First-principles data

According to rVV10, Br$_{2}$ClNbO in C2, #5 (under uniaxial strain of -1.6% in the [100] direction) has a theoretical smallest direct gap of 1.877 eV. At the BLYP+D3(BJ) level, Mg$_{5}$O$_{6}$Zn in Amm2, #38 shows a theoretical smallest direct gap of 3.153 eV. At the DFT (LDA) level, chalcopyrite silver aluminium selenide shows a theoretical smallest direct gap of 0.997 eV. Measurements on AgAlSe2 (I-42d) find a band gap of 2.55 eV (chalcopyrite). At the TASK level, ScI$_{3}$ (scandium iodide) in R$\bar{3}$, #148 ((0001)-plane biaxial strain: +1.5%) shows a theoretical smallest direct gap of 3.051 eV. According to OFR2, BaO$_{3}$Pd in C2/m, #12 has a theoretical smallest direct gap of 1.749 eV. At the HSEsol level, ordered Ge$_{0.125}$Si$_{0.875}$ in P$\bar{4}$m2, #115 (under uniaxial strain of -4.5% in the [001] direction) shows a theoretical smallest direct gap of 0.537 eV. At the WC level, Br$_{2}$CaZn in R$\bar{3}$m, #166 shows a theoretical smallest direct gap of 2.025 eV. According to DD-RSH-CAM, rock-salt CaO in Fm-3m (+3% uniaxial strain along [110]) has a theoretical smallest direct gap of 7.290 eV. Experiment gives unstrained CaO (NaCl structure, Fm-3m) a smallest direct gap of 6.88 eV (2 K, at X). According to hybrid DFT (HSE06), AlAs$_{3}$In$_{3}$Sb in Pmm2, #25 (at a pressure of 2 GPa) has a theoretical smallest direct gap of 0.679 eV. According to hybrid DFT (HSE06), Sc$_{2}$Se$_{7}$Si$_{2}$ in C2/m, #12 has a theoretical smallest direct gap of 1.804 eV. At the GW (G0W0 from r²SCAN) level, CaI$_{4}$Tl$_{2}$ in C2/m, #12 shows a theoretical smallest direct gap of 4.334 eV. According to HISS, NaH$_{3}$N$_{3}$C$_{3}$O$_{3}$Cl in R3m, #160 has a theoretical smallest direct gap of 7.142 eV. According to PBEsol+D3, KO$_{2}$Tl in P$\bar{3}$m1, #164 (cell parameters taken from KInO$_{2}$) has a theoretical smallest direct gap of 1.344 eV. At the evGW@r²SCAN level, monoclinic VBiO4 in C2/c shows a theoretical smallest direct gap of 4.289 eV. According to DD-r²SCANH, zircon-type LuVO4 in I41/amd has a theoretical smallest direct gap of 5.429 eV. When LuVO4 (I41/amd) is measured, the band gap is 3.76 eV (optical absorption). At the r²SCAN+D3(BJ)-ATM level, Mg$_{2}$SiO$_{4}$ (magnesium orthosilicate) in P$\bar{3}$m1, #164 ((0001)-plane biaxial strain: +1%) shows a theoretical smallest direct gap of 5.594 eV. When unstrained Mg2SiO4 (forsterite, Pnma) is measured, the optical gap is 7.5 eV (single crystal, onset of absorption, possibly excitonic, band gap may be higher, optical transmission). According to DFT (r2SCAN), AsKOSr$_{2}$ in P4/mmm, #123 has a theoretical smallest direct gap of 1.045 eV. According to DFT (LDA), SSe$_{2}$Sn$_{2}$Te in Cm, #8 has a theoretical smallest direct gap of 1.039 eV. At the hybrid DFT (HSE06) level, Ba$_{2}$S$_{6}$TiZr in Fm$\bar{3}$m, #225 shows a theoretical smallest direct gap of 0.744 eV and a hole mass (harmonic mean over directions) of 0.558 m_e. According to TPSS, ordered AlP$_{0.25}$Sb$_{0.75}$ in Amm2, #38 has a theoretical smallest direct gap of 0.558 eV. At the r²SCAN0 level, GaIn$_{2}$N$_{4}$Y in Pm, #6 shows a theoretical smallest direct gap of 2.680 eV. At the hybrid DFT (HSE06) level, As$_{3}$Cu$_{4}$Mg$_{4}$P in I4mm, #107 (remark: doubtful) shows a theoretical smallest direct gap of 0.546 eV. According to HSE06+D3, BrFILa in R3m, #160 has a theoretical smallest direct gap of 4.102 eV. According to hybrid DFT (HSE06), HfSe2 in Pnma has a theoretical smallest direct gap of 0.840 eV. As measured, HfSe2 (1T, P-3m1) has a smallest direct gap of 2.02 eV (reflectivity). At the hybrid DFT (HSE06) level, AgCuHgS$_{4}$Si in I$\bar{4}$, #82 shows a theoretical smallest direct gap of 1.551 eV. At the GW (G0W0 from HSE06) level, CuNa$_{5}$O$_{4}$ in C2/m, #12 shows a theoretical smallest direct gap of 3.653 eV. At the hybrid DFT (HSE06) level, CsNaO$_{4}$Os in I$\bar{4}$, #82 shows a theoretical smallest direct gap of 2.642 eV. According to DFT (r2SCAN), AlAs$_{3}$Ga$_{3}$P in Pmm2, #25 ((001)-plane biaxial strain: +1.5%) has a theoretical smallest direct gap of 1.365 eV. According to LAK, wolframite indium niobate (shear strain of +4.5% between the [100] and [010] directions) has a theoretical smallest direct gap of 4.192 eV. According to vdW-DF-cx, B$_{7}$N$_{5}$P$_{2}$ in I$\bar{4}$m2, #119 (at a pressure of 20 GPa) has a theoretical smallest direct gap of 1.007 eV. At the SCAN+rVV10 level, InGa3Te2Se2 in R3m shows a theoretical smallest direct gap of 0.431 eV. According to hybrid DFT (HSE06), AgCuS$_{4}$Tl$_{2}$ in I$\bar{4}$2m, #121 has a theoretical smallest direct gap of 0.221 eV.